{"formula": "HfTiO4", "sg": "I41/amd", "xc": "PBE0", "calculated energy gap [eV]": 6.13, "measured": "HfTiO4 (orthorhombic, Pbcn): optical gap = 3.42 eV (film, annealed, indirect allowed transition, XPS Hf:Ti 0.38:0.62, optical absorption)"}
{"formula": "Co1 O3 Zn2", "sg": "Imm2", "xc": "HSE06", "calculated energy gap [eV]": 1.98}
{"formula": "Cs4MgBi2", "sg": "P21/c", "xc": "HSE06 with spin-orbit coupling", "calculated energy gap [eV]": 0.62}
{"formula": "Be1 O5 Si2", "sg": "Pnma", "xc": "HSE06", "calculated energy gap [eV]": 6.77}
{"formula": "Gd1 N2 O1 Ta1", "sg": "Pna2₁", "xc": "HSE06", "calculated energy gap [eV]": 2.41}
{"formula": "BaWO₄-II", "xc": "HSE06", "calculated energy gap [eV]": 5.16}
{"formula": "Ga1 Hg1 Li1 Te3", "sg": "C222₁", "xc": "DD-r2SCANH with spin-orbit coupling", "calculated energy gap [eV]": 1.47}
{"formula": "Cd1 Cu2 P8", "sg": "P1̄", "xc": "HSE06", "calculated energy gap [eV]": 1.17}
{"formula": "Al1 As4 Ga1 Si1 Zn1", "sg": "I4̄", "xc": "HSEsol", "calculated energy gap [eV]": 1.81}
{"formula": "Al4 C5 Ti2", "sg": "R3̄m", "xc": "r2SCAN", "calculated energy gap [eV]": 0.00}
{"formula": "Hg1 K2 Sn1 Te6 Zn2", "sg": "C2/c", "xc": "HSE06", "calculated energy gap [eV]": 1.12}
{"formula": "H1 O1 Tm1", "sg": "Pnma", "xc": "r2SCAN", "remark": "4f levels left out", "calculated energy gap [eV]": 3.33}
{"formula": "As2 Ga1 Ge1 Na1", "sg": "R3m", "xc": "HSE06", "calculated energy gap [eV]": 0.60}
{"formula": "Cu10 Hf3 Mg5 O20 Ti2", "sg": "C2/m", "xc": "HSE06", "calculated energy gap [eV]": 3.10}
{"formula": "Cu3AgP8", "sg": "P21/c", "xc": "HSE06", "calculated energy gap [eV]": 1.27}
{"formula": "Ba1 Ca2 Te3", "sg": "P3̄m1", "xc": "evGW0", "calculated energy gap [eV]": 3.15}
{"formula": "Ga1 Mo2 O6", "sg": "Pc", "xc": "r2SCAN+U", "calculated energy gap [eV]": 0.98}
{"formula": "Mo8C15O8N3Cl16", "sg": "C2", "xc": "r2SCAN+rVV10", "calculated energy gap [eV]": 0.00}
{"formula": "As1 In1", "sg": "P4₂/mnm", "xc": "G0W0 with spin-orbit coupling", "calculated energy gap [eV]": 0.37, "measured": "As1 In1 (cubic, F-43m): band gap = 0.36 eV (300 K)"}
{"formula": "Co1 S2 Zn1", "sg": "R3m", "xc": "r2SCAN+rVV10", "calculated energy gap [eV]": 1.08}
{"formula": "Lu2 O7 Pb4", "sg": "Iba2", "xc": "HSE06", "calculated energy gap [eV]": 3.34}
{"formula": "Al1 N2 Y1", "sg": "P3₁21", "xc": "DD-RSH-CAM with spin-orbit coupling", "calculated energy gap [eV]": 4.84}
{"formula": "Ca2 Cu1 O6 W1", "sg": "P1̄", "xc": "r2SCANh", "calculated energy gap [eV]": 2.75}
{"formula": "Bi1 Mn1 O3", "sg": "Cc", "xc": "r2SCAN+U", "calculated energy gap [eV]": 0.00, "measured": "Bi1 Mn1 O3 (monoclinic distorted perovskite, C2/c): band gap = 0.9 eV (powder, soft X-ray emission and absorption)"}
{"formula": "Al1 N3 Si1 Zn1", "sg": "P2₁", "xc": "HSE06", "calculated energy gap [eV]": 5.06}
{"formula": "Co3SnGe2", "sg": "P6/mmm", "xc": "r2SCAN", "calculated energy gap [eV]": 0.00}
{"formula": "Ga7AlSb4As4", "sg": "P2", "xc": "HSE06", "calculated energy gap [eV]": 1.22}
{"formula": "MgAlSiAs3", "sg": "C2221", "xc": "G0W0 with spin-orbit coupling", "calculated energy gap [eV]": 2.17}
{"formula": "Cs2 F6 K1 Tl1", "sg": "Fm3̄m", "xc": "HSE06", "calculated energy gap [eV]": 5.91}
{"formula": "Ca₃Ga₂Si₃O₁₂ garnet", "xc": "G0W0 with spin-orbit coupling", "calculated energy gap [eV]": 7.63}
{"formula": "ordered Sn₀.₁Ge₀.₄Si₀.₅", "sg": "I4̄", "xc": "HSE06", "calculated energy gap [eV]": 1.05}
{"formula": "Hg1 Mo3 Se6", "sg": "P3̄m1", "xc": "HSE06 with spin-orbit coupling", "calculated energy gap [eV]": 0.71}